formula  space group  experiment  theory  result
Sc3SbO7  C2221  -  hybrid DFT (HSE06)  theoretical least direct gap 5.38 eV
Bi2Ge2Se5  P-3m1  -  hybrid DFT (HSE06)  theoretical least direct gap 0.95 eV; theoretical band gap with spin-orbit coupling 0.54 eV
Ce3Th4O14  C2/m  -  hybrid DFT (HSE06)  theoretical least direct gap 3.48 eV
Na2Gd2Sb2Se9  C2/m  -  hybrid DFT (HSE06)  theoretical least direct gap 1.22 eV
Cu2ZnGeSe2S2  Pmn21  Cu2ZnGeSe2S2 (alloy, I-4): band gap 1.69 eV (film, external quantum efficiency edge)  hybrid DFT (HSE06)  theoretical least direct gap 1.45 eV; theoretical band gap with spin-orbit coupling 1.44 eV
Sc2TeSe2  Immm  -  hybrid DFT (HSE06)  theoretical least direct gap 2.06 eV; theoretical band gap with spin-orbit coupling 1.16 eV
FeNbO4  C2/m  FeNbO4 (alloy, Pbcn): band gap 2.08 eV (photoelectrochemical spectral response)  hybrid DFT (HSE06)  theoretical least direct gap 3.83 eV
SiSe  Pmna  -  hybrid DFT (HSE06)  theoretical least direct gap 1.10 eV; theoretical band gap with spin-orbit coupling 1.09 eV